Computed values

Compound & Space group & Case & Functional & Remark & Result & lab value \\
\hline
Zr$_{3}$PbBa$_{2}$O$_{9}$ & C2, monoclinic & +2.4% biaxial strain in the (100) plane & LDA & - & m$_{e}$* 0.65 m_e & - \\
Au$_{2}$SrGeS$_{2}$Se$_{2}$ & P2$_{1}$2$_{1}$2, orthorhombic & - & PBEsol & - & formation energy -0.65 eV atom⁻¹ & - \\
MoWNbSe$_{6}$ & Cm, monoclinic & at 2 GPa & rev-vdW-DF2 & - & density of states N(E) averaged over approximately E$_{F}$ ± 0.2 eV 0.406 states/eV per atom & - \\
Mo$_{5}$Ta$_{3}$ & R32, rhombohedral & - & r²SCAN & - & V/N 16.8 Å^3/atom & - \\
Zn$_{2}$Hg$_{4}$S$_{3}$Te$_{3}$ & P3m1, trigonal & at 1.5 GPa & PET-MAD-S 1.6 (machine-learned potential) & - & V/N 27.5 Å^3/atom & - \\
C4Br4S3 & P-1 & -1.5% biaxial strain in the (010) plane & HSE06+D3 & - & computed VBM–CBM gap 2.68 eV & - \\
Sn$_{2}$CdPbSe$_{4}$ & Imma, orthorhombic & - & HSE12s & doubtful: it includes the strain energy of another functional's geometry & energy per atom referenced to the P2/m atomic arrangement -0.058 meV per atom & - \\
Ba2NiPtRu2Ge4 & P-4m2 & +2.25% biaxial strain in the (001) plane & PBEsol & doubtful & energy relative to the unstrained structure 7.106 meV per atom & - \\
ThCu2Sb2 & P-3m1 & +2.25% biaxial strain in the (0001) plane, other dimensions held & OFR2 & - & density of states N(E) averaged over approximately E$_{F}$ ± 0.2 eV 0.092 states/eV per atom; energy relative to the unstrained structure 15.99 meV per atom; average in-plane normal stress (+ tensile, − compressive) 4.559 GPa & - \\
1T-titanium(IV) selenide & P-3m1, trigonal & at 4 GPa, started as P-3c1 & r2SCAN+D3(BJ) & doubtful & density of states N(E) averaged over approximately E$_{F}$ ± 0.4 eV 0.274 states/eV per atom & - \\
Zr3In & P63/mmc & - & MACE-MPA-0 (machine-learned potential) & - & V/N 22.5 Å^3/atom & Zr3In (Pm-3m): volume = 22.18 Å³/atom (diffraction) \\
carbon diselenide (CSe$_{2}$) & P4$_{2}$/mnm, tetragonal & - & HSE06+D3 & doubtful: it relaxed to a cell whose proportions differ from the given one's by over 8% & m$_{e}$* 1.23 m_e & - \\
MoSnTe$_{4}$ & Cm, monoclinic & - & rev-vdW-DF2 & - & density of states N(E) averaged over approximately E$_{F}$ ± 0.2 eV 0.571 states/eV per atom & - \\
Ti2Pd3Au4 & C2/m & - & PET-MAD-S 1.6 (machine-learned potential) & - & lowest q = 0 optical phonon frequency ν$_{opt}$ (minus sign if imaginary) 64.20 cm^-1 & - \\
GaZnRhIr & F-43m, cubic & - & PBEsol & - & computed VBM–CBM gap 0.00 eV & - \\
Nb3MoRu2 & P4/mmm & -1.5% uniaxial strain along [001] & MS0 & - & energy relative to the unstrained structure 4.651 meV per atom; uniaxial stress (tension positive) -4.474 GPa & - \\
Al$_{4}$Ni$_{2}$CoMn & P4/mmm, tetragonal & - & PBEsol+DMFT & - & largest persistent d-electron local moment in the paramagnet 0.789 Bohr magnetons; largest instantaneous d-shell magnetic moment 1.947 Bohr magnetons; ratio of the quasiparticle effective mass to the band mass 1.544 & - \\
Ga$_{2}$CuHf & Cmcm, orthorhombic & - & HSE06 & - & density of states N(E) averaged over approximately E$_{F}$ ± 0.2 eV 0.362 states/eV per atom & - \\
Be$_{3}$Cd$_{5}$S$_{7}$Te & Cm, monoclinic & - & r2SCAN0 & - & computed VBM–CBM gap 3.31 eV & - \\
TaMn2AlB4 & Pmmm & - & PBEsol & - & formation energy -0.56 eV atom⁻¹ & - \\
C5H6N2O5 & P-1 & - & PBEsol+D3 & - & computed VBM–CBM gap 2.61 eV & - \\
Ba2Sr2Sb2O & I4/mmm & - & WC & doubtful: it includes the strain energy of another functional's geometry & formation energy -1.64 eV atom⁻¹ & - \\
CuTiB & R3m, rhombohedral & - & r2SCAN-L & - & formation energy -0.43 eV atom⁻¹ & - \\
TaCu4Al3 & P4/mmm & - & PET-OMat-S (machine-learned potential) & - & Hill shear modulus 49.09 GPa; E$_{Hill}$ 131.6 GPa; elastic stiffness coefficient c$_{11}$ 165.6 GPa; elastic stiffness coefficient c$_{12}$ 117.9 GPa; elastic stiffness coefficient c$_{13}$ 127.1 GPa; elastic stiffness coefficient c$_{33}$ 162.5 GPa & - \\